Calculated properties

| compound | space group | system | experiment | theory | volume [Å³/atom] |
|---|---|---|---|---|---|
| hexagonal Co2Al5 | P63/mmc, hexagonal | -1.5% equibiaxial strain in (0001) | unstrained Co2Al5 (P63/mmc): volume = 13.67 Å³/atom (diffraction) | EAM (force field) | 13.3 |
| orthorhombic Hf3N2O3 | Cmcm, orthorhombic | - | - | PET-MAD-S 1.6 (machine-learned potential) | 14.0 |
| rhombohedral LiPO3 (lithium metaphosphate) | R3m, rhombohedral | - | LiPO3 (P21/c): volume = 11.91 Å³/atom (diffraction) | PBE+D3 | 13.9 |
| tetragonal MnFeCo3Ni3 | P4mm, tetragonal | +1.5% equibiaxial strain in (001) | - | MEAM (force field) | 11.4 |